Q: What does r2SCAN linear response give for Os2PbO6 (Pnma, no. 62)?
A: The magnon speed by linear response is 102.0 km/s.

Task: estimate the r2SCAN result for Nb4Ta3B2C6 (P-3m1, no. 164).
Answer: magnetic moment 0.00 μB per atom

Q: What does PBE give for SnFeRh2 (I4/mmm, no. 139)?
A: The magnetic moment is 0.98 μB per atom.
Experimentally, it has a saturation moment per atom of 0.76 μB (tetragonally distorted Heusler, from low-field study).

Q: What does PBEsol+U+V give for WVNaCl6 (P312, no. 149) (element: W)?
A: The mean U by linear response is 2.91 eV, the mean V to the ligands by linear response is 0.16 eV and the d share of the valence-band top by PBEsol+U+V is 62 %.

Q: What does r2SCAN give for GdLaSb4 (Cmc21, no. 36)?
A: The density is 7.28 g/cm³, the energy above competing phases is 26 meV/atom, the cohesive energy is 3.97 eV/atom and the states at Fermi level is 0.25 per eV per atom.

Task: estimate the r2SCAN+rVV10 result for HgTl2O2 (P21/c, no. 14).
Answer: formation energy -0.60 eV per atom

Task: estimate the r2SCAN result for 12R-NbMn3Ba4O12.
Answer: volume 13.3 Å³ per atom

Q: What does r2SCAN give for LiB4CN3 (Cmcm, no. 63)?
A: The magnetic moment is 0.00 μB per atom.

Task: estimate the r2SCAN result for AuAg2Ti (P4/nmm, no. 129).
Answer: shear modulus 38 GPa and Young's modulus 103 GPa

Task: estimate the r2SCAN+rVV10 result for Au2SiS4 (P2/c, no. 13).
Answer: calculated band gap 0.82 eV

Q: What does r2SCAN+U+rVV10 give for Ca2MnO4 (I4/mmm)?
A: The magnetic moment is 0.00 μB per atom.

Task: estimate the r2SCAN+rVV10 result for Cu4CsSb2 (R-3m, no. 166).
Answer: magnetic moment 0.00 μB per atom

Q: What does HSE06 give for NaRbSe (P4/nmm, no. 129)?
A: The calculated least direct gap is 3.03 eV.

Task: estimate the r2SCAN result for Co4InSe4 (Cmmm).
Answer: formation energy -0.21 eV per atom

Task: estimate the HSE06, on r2SCAN+rVV10's cells result for ErKS2 (R-3m, no. 166) (remark: 4f levels left out).
Answer: change in the HSE06 band gap for 1% of stretch in the plane 77 meV

Q: What does r2SCANh give for CuAcSrH6 (P3m1, no. 156)?
A: The calculated band gap is 1.60 eV.

Q: What does r2SCAN give for K2VO5F (Pnma, no. 62)?
A: The formation energy is -1.93 eV per atom.

Task: estimate the r2SCAN+rVV10 result for Sr2I3 (P63mc).
Answer: magnetic moment 0.00 μB per atom

Task: estimate the r2SCAN result for FeBaO3 (C2/m, no. 12) (remark: the magnetic order is undecided).
Answer: magnetic moment 0.00 μB per atom
Experimentally, FeBaO3 (cubic perovskite, Pm-3m) has a saturation moment per atom of 0.7 μB (powder, in a saturating field, magnetisation).

Task: estimate the r2SCAN+rVV10 result for Pt2BiKO6 (Cm, no. 8).
Answer: magnetic moment 0.00 μB per atom

Task: estimate the PBE result for CoCs3I5 (P63mc, no. 186).
Answer: calculated least direct gap 1.11 eV

Task: estimate the HSE06 result for AgBiP2Se6 (P-31c).
Answer: calculated least direct gap 2.10 eV
Measurements on AgBiP2Se6 (R-3) find a smallest direct gap of 1.67 eV (at 20 K, by thermoreflectance, on a thin flake).

Task: estimate the r2SCAN, from the elastic constants result for Mg3Sn (Pm-3m).
Answer: longitudinal sound speed of a polycrystal 4.89 km/s, shear sound speed of a polycrystal 2.81 km/s and Debye temperature from the elastic constants 330 K

Task: estimate the HSE06 result for AuTlO (I-4m2, no. 119).
Answer: calculated band gap 1.43 eV